Sn2P2S6 (Pc) / LAK (remark: it relaxed far from the starting structure) / cell length a 6.729 Å / cell length b 7.660 Å / length of lattice vector c 12.129 Å / angle between the a and c axes 123.86 deg; vs measured: a = 9.378, b = 7.488, c = 6.513 Å (ferroelectric monoclinic Pn, Pn setting, x-ray diffraction, on the paper's own axes)
orthorhombic SiSe2 (Ibam) / r2SCAN0 / computed band-gap energy 3.94 eV; vs measured: SiSe2 (phase not stated): band gap = 2.4 eV
layered Cs3Sb2I9 / AM05 / cell length a 8.578 Å / length of lattice vector c 10.532 Å; vs measured: a = 8.407, c = 10.399 Å (layered polymorph, 300 K, powder XRD)
RbH3Se2O6 (P2_12_12_1) / optB86b-vdW / formation energy per atom -1.11 eV/atom
L12 Pd3Lu / r2SCAN+rVV10 / formation energy per atom -0.93 eV/atom
LiZnP (lithium zinc phosphide) (F-43m), single point on the r2SCAN geometry / PBE0 / computed band-gap energy 2.54 eV; vs measured: band gap = 2.04 eV (direct)
argyrodite-type Ag8SiS6 (Pna2_1) / GGA-PBEsol (remark: it relaxed far from the starting structure) / cell length a 14.826 Å / cell length b 7.333 Å / length of lattice vector c 10.417 Å; vs measured: a = 15.024, b = 7.428, c = 10.533 Å (diffraction, on the paper's own axes)
1T-TiSe2 / RPBE (remark: it relaxed far from the starting structure; without LO-TO splitting) / highest-frequency Γ mode without LO–TO splitting 285 1/cm
chalcopyrite MgSiP2 (I-42d) / r2SCAN-L / formation energy per atom -0.49 eV/atom
ICl (P2_1/c) / rev-vdW-DF2 / V/N 33.4 Å3/atom; vs measured: volume = 35.72 Å³/atom (diffraction)
CoTiO3 (cobalt titanium oxide) (R-3) / BLYP / highest zone-center phonon frequency with LO-TO splitting 658 1/cm
GdB6 (Pm-3m) / HSE06+D3 (remark: in its own antiferromagnetic order) / total magnetic moment per atom 0.00 μB/atom